Simulation summary

When unstrained Sn3CuZr5 (P63/mcm) is measured, a = 8.6, c = 5.868 Å (X-ray diffraction). Sn₃CuZr₅ (P6₃/mcm) (uniaxial strain ε = +1.5% along [0001]) was studied in DFT-r2SCAN, where its lattice constant a equals 8.623 Å, its lattice constant c equals 5.966 Å, its density equals 7.570 g/cm³, its mean distance to the nearest neighbour equals 2.847 Å, its shortest distance from Zr to its first shell of neighbours equals 2.701 Å and its longest distance from Zr to its first shell of neighbours equals 3.175 Å.

Within DFT-PBE, Al₈Cu₄AgIr₃ (Cm) ((100) plane strained biaxially by +1%) is found to have a lattice constant a of 17.25 Å, a lattice constant b of 4.259 Å, a lattice constant c of 7.351 Å, a density of 7.800 g/cm³, a mean distance to the nearest neighbour of 2.511 Å and a shortest distance from Al to its first shell of neighbours of 2.452 Å.

When LiH2OCl (Cmcm) is measured, a = 7.583, b = 7.681, c = 7.623 Å (diffraction, on the paper's own axes). When unstrained LiH2OCl (phase not stated) is measured, the density is 1.78 g/cm³ (298 K). Within DFT-PBE, LiH₂OCl (Cmcm) ((100) plane strained biaxially by +1.5%) is found to have a lattice constant a of 7.635 Å, a lattice constant b of 7.928 Å, a lattice constant c of 7.765 Å, a density of 1.707 g/cm³, a mean distance to the nearest neighbour of 1.452 Å and a shortest distance from Li to its first shell of neighbours of 2.045 Å.

AlTaHfC (P-3m1) was studied in DFT-PBE, where its lattice constant a equals 3.186 Å, its lattice constant c equals 14.15 Å, its density equals 10.64 g/cm³, its mean distance to the nearest neighbour equals 2.387 Å, its shortest distance from Al to its first shell of neighbours equals 2.886 Å and its longest distance from Al to its first shell of neighbours equals 3.186 Å.

Within DFT-PBE, GeSi₂N₄ (P2₁/m) ((001) plane strained biaxially by +0.8%) is found to have a lattice constant a of 7.876 Å, a lattice constant b of 3.018 Å, a lattice constant c of 7.830 Å, a density of 3.808 g/cm³, a mean distance to the nearest neighbour of 1.766 Å and a shortest distance from Ge to its first shell of neighbours of 1.843 Å.

In experiments on unstrained AlScO3 (perovskite, Pnma), the density is 4.28 g/cm³. Within DFT-PBE, AlScO₃ (R3c) ((0001) plane strained biaxially by +2%) is found to have a lattice constant a of 5.214 Å, a lattice constant c of 13.14 Å, a density of 3.863 g/cm³, a mean distance to the nearest neighbour of 1.951 Å, a shortest distance from Sc to its first shell of neighbours of 2.104 Å and a longest distance from Sc to its first shell of neighbours of 2.225 Å.

Co₁₅Fe₆Ho₅C₄ (P6/mmm) was studied in DFT-PBE, where its lattice constant a equals 4.999 Å and its lattice constant c equals 17.32 Å.

Measurements on NiPt2Fe (P4/mmm) find a = 3.871, c = 3.635 Å (ferronickelplatinum) and a density of 15.39 g/cm³ (ferronickelplatinum, calculated from X-ray cell). Within DFT-PBEsol, NiPt₂Fe (P4/mmm) is found to have a lattice constant a of 3.812 Å, a lattice constant c of 3.634 Å, a density of 15.87 g/cm³ and a mean distance to the nearest neighbour of 2.633 Å.

In experiments on Sn4Pt (orthorhombic Sn4Pt, Ccce), a = 6.418, b = 11.366, c = 6.384 Å (Ccce setting, diffraction refinement, on the paper's own axes). Sn₄Pt (Ccce) ((001) plane strained biaxially by +1.5%) was studied in DFT-r2SCAN, where its lattice constant a equals 6.561 Å, its lattice constant b equals 11.64 Å, its lattice constant c equals 6.391 Å, its density equals 9.119 g/cm³, its mean distance to the nearest neighbour equals 2.819 Å and its shortest distance from Pt to its first shell of neighbours equals 2.819 Å.

Measurements on unstrained AlZr2 (I4/mcm) find a = 6.854, c = 5.501 Å (powder, X-ray diffraction). Measurements on unstrained AlZr2 (phase not stated) find a density of 5.654 g/cm³ (X-ray density). Within DFT-r2SCAN, AlZr₂ (I4/mcm) ((001) plane strained biaxially by +0.5%) is found to have a lattice constant a of 6.852 Å, a lattice constant c of 5.394 Å, a density of 5.492 g/cm³, a mean distance to the nearest neighbour of 2.854 Å, a shortest distance from Zr to its first shell of neighbours of 2.932 Å and a longest distance from Zr to its first shell of neighbours of 2.938 Å.

Cd₂Li₄SiGeO₈ (Pm) was studied in DFT-PBEsol, where its lattice constant a equals 5.102 Å, its lattice constant b equals 6.534 Å, its lattice constant c equals 5.420 Å, its density equals 4.423 g/cm³, its mean distance to the nearest neighbour equals 1.824 Å and its β of the conventional cell equals 90.18 °.

Experiment gives ZrO2 (Pca21) a = 5.26, b = 5.068, c = 5.077 Å (diffraction, on the paper's own axes). Experiment gives unstrained ZrO2 (phase not stated) a density of 5.7 g/cm³ (298 K). Within DFT-PBEsol, ferroelectric orthorhombic ZrO₂ (uniaxial strain ε = +2.4% along [001]) is found to have a lattice constant a of 5.234 Å, a lattice constant b of 5.022 Å, a lattice constant c of 5.195 Å, a density of 5.994 g/cm³, a mean distance to the nearest neighbour of 2.070 Å and a shortest distance from O to its first shell of neighbours of 2.036 Å.

Experiment gives MgGeO3 (C2/c) a = 9.604, b = 8.937, c = 5.16 Å (298 K, X-ray powder diffraction, on the paper's own axes). Experiment gives unstrained MgGeO3 (ilmenite, R-3) a density of 4.97 g/cm³. Within DFT-PBE, clinopyroxene MgGeO₃ (C2/c) (uniaxial strain ε = +4.5% along [001]) is found to have a lattice constant a of 9.688 Å, a lattice constant b of 8.940 Å, a lattice constant c of 5.462 Å, a density of 4.159 g/cm³, a mean distance to the nearest neighbour of 1.829 Å and a longest distance from O to its first shell of neighbours of 1.854 Å.

Within rev-vdW-DF2, Ge2SbScTe5 (P3m1) (+2% uniaxial strain along [1-100]) is found to have a lattice constant a of 4.272 Å, a lattice constant c of 16.97 Å, a density of 5.957 g/cm³, a mean distance to the nearest neighbour of 2.915 Å, a shortest distance from Ge to its first shell of neighbours of 2.877 Å and a longest distance from Ge to its first shell of neighbours of 3.158 Å.

ordered Sn₀.₂Si₀.₈C (Cm) (uniaxial strain ε = -0.5% along [010]) was studied in DFT-PBEsol, where its lattice constant a equals 10.52 Å, its lattice constant b equals 3.150 Å, its lattice constant c equals 7.786 Å, its density equals 4.297 g/cm³, its mean distance to the nearest neighbour equals 1.904 Å and its shortest distance from C to its first shell of neighbours equals 1.855 Å.

Within DFT-r2SCAN, Sn7Ge3Si6 (Pm) (+3% biaxial strain in the (010) plane) is found to have a lattice constant a of 7.555 Å, a lattice constant b of 4.105 Å, a lattice constant c of 14.36 Å, a density of 4.538 g/cm³, a mean distance to the nearest neighbour of 2.562 Å and a shortest distance from Ge to its first shell of neighbours of 2.515 Å.

NbTaO₅ (Pm) (uniaxial strain ε = -1% along [100]) was studied in DFT-PBEsol, where its lattice constant a equals 3.802 Å, its lattice constant b equals 3.858 Å, its lattice constant c equals 6.801 Å, its density equals 6.119 g/cm³, its mean distance to the nearest neighbour equals 1.922 Å and its shortest distance from Ta to its first shell of neighbours equals 1.929 Å.

Within rev-vdW-DF2, ordered Sn₀.₅Ge₀.₅S (Pmc2₁) is found to have a lattice constant a of 3.842 Å, a lattice constant b of 4.330 Å, a lattice constant c of 10.90 Å, a density of 4.679 g/cm³ and a mean distance to the nearest neighbour of 2.500 Å.

ordered Hf₀.₇₅Zr₀.₂₅N (C2/m) (uniaxial strain ε = +2% along [001]) was studied in DFT-PBEsol, where its lattice constant a equals 10.52 Å, its lattice constant b equals 3.172 Å, its lattice constant c equals 5.631 Å, its density equals 12.28 g/cm³, its mean distance to the nearest neighbour equals 2.243 Å and its shortest distance from Hf to its first shell of neighbours equals 2.227 Å.

Within DFT-PBE, Hf3TaNb2C6 (P-3m1) is found to have a lattice constant a of 3.220 Å, a lattice constant c of 15.84 Å, a density of 11.37 g/cm³, a mean distance to the nearest neighbour of 2.265 Å, a shortest distance from C to its first shell of neighbours of 2.249 Å and a longest distance from C to its first shell of neighbours of 2.318 Å.

Within DFT-PBEsol, RbNaH2O2 (Pm) (-3% uniaxial strain along [001]) is found to have a lattice constant a of 4.226 Å, a lattice constant b of 4.014 Å, a lattice constant c of 5.736 Å, a density of 2.575 g/cm³, a mean distance to the nearest neighbour of 1.471 Å and a shortest distance from Rb to its first shell of neighbours of 2.733 Å.

Within DFT-PBE, TiTaN₂ (Imm2) ((010) plane strained biaxially by +3%) is found to have a lattice constant a of 3.018 Å, a lattice constant b of 5.555 Å, a lattice constant c of 5.220 Å, a density of 9.746 g/cm³, a mean distance to the nearest neighbour of 2.224 Å and a shortest distance from Ta to its first shell of neighbours of 2.223 Å.

MnHgCuF₆ (P-31c) was studied in PBE+U, where its lattice constant a equals 5.502 Å and its lattice constant c equals 9.815 Å.

W₂VNb (P2/m) (P2/m ordering, 75% unlike pairs) was studied in DFT-PBE, where its lattice constant a equals 2.742 Å, its lattice constant b equals 4.485 Å, its lattice constant c equals 5.249 Å, its density equals 13.36 g/cm³ and its mean distance to the nearest neighbour equals 2.710 Å.